1. InGa2Al5N8 (P-42m), Sn replacing Al (site 2 of 2), 1 of 10 replaced: r2SCAN meta-GGA calculated widest gap near the Fermi level 2.326 eV, calculated gap between filled and empty levels 0.000 eV
2. PtPdGe2(010) surface (Pmc2_1), 12.3 Å thin film: DFT (PBEsol) work function 4.77 eV
3. CdCl2 (cadmium dichloride) (R-3m), nanosheet, 1 ML: PBE+D3(BJ) cleavage energy 0.19 J/m2
4. Mg3NH3 (Pm-3m), neutral N monovacancy, 56 atoms/cell: DFT (PBEsol) mean outward shift of the defect site's first shell of neighbours 0.024 Å, largest shift of a host atom 0.043 Å
5. Ti2SiGe (P2_1/m), Zr replacing Ti (site 1 of 4), 1 of 16 replaced: DFT (PBEsol) lattice constant a 5.046 Å, lattice constant b 3.643 Å, lattice constant c 13.49 Å, mean distance from the doped site to its 7 nearest neighbours 2.683 Å, change in volume per atom 1.285 %
6. Al4SeS3 (P3m1), P replacing Se, 1 of 4 replaced: HSEsol calculated widest gap near the Fermi level 0.601 eV, calculated gap between filled and empty levels 0.295 eV, net spin moment of the cell 1 μB, largest spin moment on one atom 0.243 μB
7. In2AlP2As (P3m1), (11-20) surface, 6.2 Å film: HSE06@PBE calculated smallest direct gap 1.483 eV
8. RbAgF3 (Pm-3m), neutral F monovacancy, supercell size: 35 atoms, reference: pure elements: DFT (PBEsol) (remark: doubtful: it includes the strain energy of another functional's geometry) formation energy 2.16 eV
9. α-titanium(0001) surface, 9.2 Å thin film: MS2 (remark: doubtful: it includes the strain energy of another functional's geometry) surface energy 2.28 J/m2; vs expt.: Ti (P63/mmc): mean surface energy 1.7 J/m²
10. PbMg5TeSSe4 (Cm): DFT (PBEsol) (remark: doubtful: the cell and its end members may not have kept one structure) energy of mixing from PbMg5S2Se4 and PbMg5Te2Se4 in the Cm structure 17.86 meV/atom
11. GeSiO4(100) surface (Pmn2_1), 8.4 Å thin film: HSE06@PBE calculated smallest direct gap 2.909 eV
12. O3-potassium chromium disulfide(11-20) surface, 7.2 Å thin film: DFT (PBE) surface energy 0.58 J/m2
13. MoSeTe (P6_3mc), nanosheet, 3-layer-thick film: DFT-LDA calculated smallest direct gap 0.259 eV
14. Ge3Si5 (P3m1), P substituting for Ge (site 3 of 3), 1 in 12: GFN1-xTB (tight binding) calculated gap between filled and empty levels 0.000 eV
15. rutile (titanium(IV) oxide), (110) surface plane, 13.0 Å thin film: DFT-LDA surface energy 0.80 J/m2; vs expt.: TiO2 (rutile, P42/mnm): mean surface energy 2.2 J/m² (anhydrous surface)
16. In2Sc3N5 (C2/m): PET-MAD-S 1.6 (machine-learned potential) formation energy -1.30 eV/atom
17. Bi2Te2S (R-3m): PBE+D3(BJ) volume 30.6 Å³/atom; vs expt.: volume 32.29 Å³/atom (diffraction)
18. orthorhombic PtSi (Pnma), neutral Si interstitial, 32-atom cell: DFT (PBE) largest shift of a host atom 0.342 Å
19. K4AgAuSb2 (C2/m): revPBE calculated band gap 1.19 eV
20. BAs (boron monoarsenide) (Fmm2), nanosheet, 2-layer-thick film: rVV10 (remark: doubtful: the cell's symmetry or starting geometry may have kept it from a lower structure) height between the outermost atoms 3.918 Å, mean spacing of the layers 3.913 Å
21. R8 germanium, neutral C interstitial defect, supercell size: 32 atoms, reference: pure elements: DFT (PBE) formation energy 2.64 eV
22. HfZr3O8 (Pmm2), Y replacing Zr (site 2 of 2), 1 of 6 replaced: DFT (PBEsol) lattice constant a 3.612 Å, lattice constant b 7.245 Å, lattice constant c 5.159 Å, mean distance from the doped site to its 4 nearest neighbours 2.239 Å, change in volume per atom 2.094 %
23. Al7InP6As2 (C2): DFT (PBE) lattice constant a 23.11 Å, lattice constant b 5.618 Å, lattice constant c 5.618 Å
24. MgO (Fm-3m), (110) surface, 16.5 Å film: WC calculated band gap 2.19 eV; vs expt.: bulk MgO (Fm-3m): band gap 7.67 eV (ground-state structure, not zinc-blende; at Γ)